Calculated properties

1T-HfS$_{2}$ (P$\bar{3}$m1, No. 164) by DD-RSH-CAM → computed max. energy gap near E$_{F}$ 1.988 eV, computed HOMO-LUMO energy gap ΔE$_{HL}$ 1.988 eV; vs lab value: band gap 1.99 eV (1T, CdI2-type, 300 K, optical absorption)
MgZr3Co2 (P4/mmm) by PBEsol → enthalpy of formation -0.2 eV/atom